Simulation summary

When a sheet of Hf3Se5S (space group P31m) (2 layers) is calculated with rSCAN (remark: doubtful: the k-points may have missed a band edge, or a crossing of bands), the computed direct gap E_g,dir is 1.692 eV.
When an α-Ti3O5(001) slab (4.9 Å slab) is calculated with GGA-PBE, the computed direct gap E_g,dir is 0.888 eV. As measured, bulk Ti3O5 (C2/m) has a band gap of 0.3 eV (single crystal, 295 K, onset of optical conductivity from polarized reflectivity).
When an Au1 Rb1 S1(100) slab (space group Cmcm) (13.2 Å slab) is calculated with PW91, the computed direct gap E_g,dir is 1.915 eV.
When Bi1 Li2 Nb1 O6 (space group R-3) is calculated with HSE06@PBE, the computed direct gap E_g,dir is 3.479 eV.
We ran GGA-PBE on a S1 Se1 Sn1(110) slab (space group Imma) (8.0 Å slab) and found that its computed direct gap E_g,dir is 0.744 eV.
When Al2CO (space group P-6m2) is calculated with HSE06@PBE, the computed direct gap E_g,dir is 3.028 eV.
We ran r²SCAN on the (010) surface of Ta2AsP (space group Imm2) (3.4 Å film) (remark: doubtful: the gap is so narrow that the bands may be crossed or inverted) and found that its computed direct gap E_g,dir is 0.135 eV.
When a Nb1 O7 Sc1 Y2(010) slab (space group Cm) (4.8 Å slab) is calculated with GGA-PBE, the computed direct gap E_g,dir is 3.189 eV.